When W4TiN5 (P-6m2) is calculated with HSE06, the mean atomic volume is 9.9 Å^3/atom.

We ran MACE-MPA-0 (machine-learned potential) on RbZnSbI6 (P312) and found that its mean atomic volume is 47.7 Å^3/atom.

When CoPt2Al4 (R-3m) is calculated with AM05, the mean atomic volume is 14.5 Å^3/atom.

We ran r2SCAN on K2LiScI2Br4 (I4/m) and found that its mean atomic volume is 32.2 Å^3/atom.

When Mo3Nb3Pt2 (R32) is calculated with PBEsol, the mean atomic volume is 16.1 Å^3/atom.

We ran PET-OMAD-S (machine-learned potential) on rock-salt YSb (Fm-3m) and found that its mean atomic volume is 28.6 Å^3/atom. Experiment gives YSb (Fm-3m) a volume of 29.28 Å³/atom (diffraction).

We ran optB88-vdW on In3Al2P4Sb (R3m) and found that its mean atomic volume is 26.0 Å^3/atom.

When Na2CuAs (Cmcm) is calculated with r2SCAN, the mean atomic volume is 20.7 Å^3/atom.

We ran PBEsol on BaLaZn2Si2 (P-3m1) ((0001)-plane biaxial strain: +1%) and found that its mean atomic volume is 24.0 Å^3/atom.

When TaTi3Si2Ge2 (Pm) is calculated with r2SCAN+D3(BJ), the mean atomic volume is 15.2 Å^3/atom.

We ran PBEsol on LiRb2TeF (P4/mmm) and found that its mean atomic volume is 28.0 Å^3/atom.

We ran HSE03 on B2 PtAl and found that its mean atomic volume is 14.4 Å^3/atom.

We ran AM05 on Mo3B2 (P4/mbm) and found that its mean atomic volume is 11.1 Å^3/atom.

When Cu3UO4 (I4/mmm) is calculated with MACE-MPA-0 (machine-learned potential) (remark: doubtful: it relaxed to a cell whose proportions differ from the given one's by over 8%), the mean atomic volume is 11.9 Å^3/atom.

When LaCo2Ge2 (I4/mmm) is calculated with SCAN+rVV10, the mean atomic volume is 16.6 Å^3/atom.

When InAl4PAs4 (R3m) ((0001)-plane biaxial strain: +3%) is calculated with r2SCAN, the mean atomic volume is 24.5 Å^3/atom.